Crystal & Symmetry & System & observed & Method & Remark & Computed band gap [eV] \\
\hline
HfSi₂N₄ & #6 & - & - & HSE06@PBE & - & 3.62 \\
Mg₃STe₂ & #164 & (112̄0) surface plane, d_slab = 6.0 Å & - & PBEsol & doubtful: the gap is so narrow that the bands may be crossed or inverted & 0.02 \\
rhombohedral CrCl₃ & #148 & - & optical gap 1.76 eV (single crystal, low-temperature absorbance) & rev-vdW-DF2 & - & 1.60 \\
Tl₃AsSe₂S & #8 & - & - & GW (G₀W₀@PBE) & - & 1.47 \\